TiHf3C2N2 (space group Pmm2, #25) was studied in DFT (r2SCAN), where its volumetric mass density equals 11.39 g cm⁻³, its average nearest-neighbor distance equals 2.233 Å, its lattice parameter a equals 3.209 Å, its lattice parameter b equals 4.492 Å, its c lattice constant equals 6.424 Å and its average Ti-site bond length (6 nearest neighbors) equals 2.260 Å. Within hybrid DFT (HSE06), Ca2N2Se (space group C2/c, #15) (remark: doubtful: it relaxed to a cell whose proportions differ from the given one's by over 8%) is found to have a volume of 19.6 Å3/atom. RbK2NaBr4 (space group P2/m) (+3% biaxial strain in the (001) plane) was studied in DFT (r2SCAN), where its energy relative to the unstrained structure equals 4.235 meV/atom and its average in-plane stress (tensile positive) equals 0.624 GPa. Ba2BiTaO6 (space group R-3) was studied in DFT (r2SCAN), where its volume equals 15.8 Å3/atom. In experiments on HgO (Imm2), the volume is 16.13 Å³/atom (diffraction). Within mBEEF, HgO (space group I4/m) (remark: doubtful: it relaxed to a cell whose proportions differ from the given one's by over 8%) is found to have a volume of 21.4 Å3/atom. ordered ZnS0.2Te0.8 (space group R3m, #160) (shear strain of +2.25% between the [11-20] and [0001] directions) was studied in DFT-PBEsol (remark: without LO-TO splitting), where its maximum zone-center phonon frequency (no LO-TO splitting) equals 303 cm⁻¹. Within PET-OMAD-S (machine-learned potential), InKS2 (space group R3m, #160) is found to have an elastic stiffness coefficient c44 of 21.26 GPa, a Poisson's ratio (Voigt–Reuss–Hill average) of 0.282, an aggregate compressional wave velocity V_P of 4.480 km s⁻¹, a speed of sound (shear waves, polycrystal) of 2.470 km s⁻¹ and a Debye temperature Θ_D from the average sound velocity of 286.0 K. Ge3HfO8 (space group C2/m, #12) was studied in DFT (r2SCAN), where its volumetric mass density equals 7.190 g cm⁻³, its average nearest-neighbor distance equals 1.908 Å, its lattice parameter a equals 8.971 Å, its lattice parameter b equals 5.971 Å, its c lattice constant equals 4.523 Å and its conventional unit-cell parameter β equals 91.06 deg. vanadium diselenide (space group R3m, #160) (at 4 GPa) was studied in r2SCAN+D3(BJ) (remark: without LO-TO splitting), where its maximum zone-center phonon frequency (no LO-TO splitting) equals 364 cm⁻¹. GaAl3C2O2 (space group Fmm2, #42) was studied in HISS, where its calculated lowest direct bandgap equals 2.912 eV. Within DFT-PBEsol, GaInLi2O4 (space group I-4, #82) (at 3 GPa) is found to have a minimum optical phonon frequency ω_min at the Γ point (imaginary modes negative) of 148.6 cm⁻¹. CuAg (space group Amm2, #38) was studied in DFT (LDA), where its D(E) averaged from about 0.2 eV below to about 0.2 eV above E_F equals 0.325 states/eV per atom. Within DFT-PBEsol, AuRh (space group I4_1/amd, #141) (with the lattice vectors of RhPt) (remark: without LO-TO splitting) is found to have a maximum zone-center phonon frequency (no LO-TO splitting) of 237 cm⁻¹. La4SeS3At4 (space group Cm, #8) was studied in r2SCAN+rVV10+SOC (remark: doubtful: it includes the strain energy of another functional's geometry), where its formation enthalpy equals -2.02 eV per atom. Within SG4, CuPt6Sb (space group Fm-3m, #225) is found to have a D(E) averaged from about 0.2 eV below to about 0.2 eV above E_F of 0.725 states/eV per atom, a G_Hill of 67.91 GPa, a Hill Young's modulus E_H of 186.6 GPa, an elastic stiffness coefficient c11 of 312.2 GPa, an elastic stiffness coefficient c12 of 212.7 GPa and an elastic stiffness coefficient c44 of 83.63 GPa. PdSrSb (space group P-6m2, #187) was studied in hybrid DFT (HSE06), where its D(E) averaged from about 0.2 eV below to about 0.2 eV above E_F equals 0.490 states/eV per atom and its avg. Fermi velocity v_F equals 6.039 10⁵ m/s. Ga2In2Te3Se3 (space group Cm, #8) was studied in r2SCAN+D3(BJ), where its m_e* equals 0.14 m₀. Pt2La4SiGe5 (space group Fmm2, #42) was studied in DFT (r2SCAN), where its formation enthalpy equals -1.03 eV per atom. Within hybrid DFT (HSE06), Rh2LaSi2N (space group I4/mmm, #139) (remark: without LO-TO splitting) is found to have a maximum zone-center phonon frequency (no LO-TO splitting) of 985 cm⁻¹. Within PET-OMAD-S (machine-learned potential), HfSnO4 (space group P2/c) (remark: without LO-TO splitting) is found to have a maximum zone-center phonon frequency (no LO-TO splitting) of 752 cm⁻¹. Within rVV10, SnHf2S4Te2 (space group Cm, #8) is found to have a D(E) averaged from about 0.4 eV below to about 0.4 eV above E_F of 0.275 states/eV per atom, a G_Hill of 8.03 GPa, a Hill Young's modulus E_H of 21.59 GPa, a max. Γ phonon freq. (computed cell) of 310.4 cm⁻¹ and a Poisson's ratio (Voigt–Reuss–Hill average) of 0.344. Experimentally, unstrained BN (cubic (β), F-43m) has a density of 3480 kg/m³. Experimentally, unstrained BN (α-BN, graphite type, P-6m2) has a = 2.504, c = 6.674 Å. BN (space group P-6m2) (-4.5% uniaxial strain along [1-100]) was studied in r2SCAN+rVV10, where its lattice parameter a equals 2.424 Å, its volumetric mass density equals 2.427 g cm⁻³, its average nearest-neighbor distance equals 1.399 Å, its shortest B–X distance (X in the first shell) equals 1.399 Å, its d_max from B to its first coordination shell equals 1.431 Å and its average strain perpendicular to the loading direction equals 0.466 %. Sr2Mo4SiGe3C2 (space group I4mm) was studied in rev-vdW-DF2, where its D(E) averaged from about 0.4 eV below to about 0.4 eV above E_F equals 0.485 states/eV per atom. Ba2IrO4 (space group I4/mmm) (+3.6% shear strain between [100] and [001]) was studied in WC, where its D(E) averaged from about 0.2 eV below to about 0.2 eV above E_F equals 0.537 states/eV per atom.